{"formula": "Ge2Sc2Te5", "sg": "P-3m1", "case": "neutral H in an interstitial position, cell size N_atoms = 36", "xc": "r2SCAN0", "theoretical widest band gap in the vicinity of the Fermi level [eV]": 1.669, "theoretical gap between the highest occupied and lowest unoccupied levels [eV]": 1.669, "net μ_spin per cell [μB]": 1, "largest atomic spin magnetic moment [μB]": 0.705}
{"formula": "ordered Sc0.5Al0.5BN2", "sg": "Pm", "xc": "B3LYP", "theoretical widest band gap in the vicinity of the Fermi level [eV]": 3.807, "theoretical gap between the highest occupied and lowest unoccupied levels [eV]": 3.807}
{"formula": "Sr3AlAs3 (strontium aluminum arsenide)", "sg": "Cmce", "case": "Ga-for-Al substitution, 1 out of 4", "xc": "HSE06@PBE", "theoretical widest band gap in the vicinity of the Fermi level [eV]": 1.506, "theoretical gap between the highest occupied and lowest unoccupied levels [eV]": 1.506}
{"formula": "6H-silicon carbide", "sg": "P63mc", "case": "P-for-Si substitution (site 2 of 3), 1 out of 24", "experiment": "undoped SiC (6H, P63mc): band gap = 3.0 eV (UV-Vis-NIR transmission)", "xc": "DFT (PBE)", "theoretical widest band gap in the vicinity of the Fermi level [eV]": 1.630, "theoretical gap between the highest occupied and lowest unoccupied levels [eV]": 0.000}
{"formula": "ordered Hf0.75Zr0.25O2", "sg": "Pmm2", "case": "Bi-for-Hf substitution (site 1 of 2), 1 out of 6", "xc": "DFT (PBEsol)", "theoretical widest band gap in the vicinity of the Fermi level [eV]": 3.215, "theoretical gap between the highest occupied and lowest unoccupied levels [eV]": 0.000}
{"formula": "ordered Ge1.5Sn1.5N4", "sg": "C2", "case": "Sb-for-Ge substitution (site 1 of 2), 1 out of 6", "xc": "AM05", "theoretical widest band gap in the vicinity of the Fermi level [eV]": 0.237, "theoretical gap between the highest occupied and lowest unoccupied levels [eV]": 0.000}
{"formula": "CdGa2GeN4", "sg": "I-4", "case": "under +1.5% of biaxial strain in the (001) plane", "xc": "DFT (PBEsol)", "theoretical widest band gap in the vicinity of the Fermi level [eV]": 0.862, "theoretical gap between the highest occupied and lowest unoccupied levels [eV]": 0.862}
{"formula": "HfVO4", "sg": "Pmn21", "case": "neutral V-on-Hf antisite, 24-atom cell", "xc": "DFT (PBE)", "theoretical widest band gap in the vicinity of the Fermi level [eV]": 1.042, "theoretical gap between the highest occupied and lowest unoccupied levels [eV]": 0.000}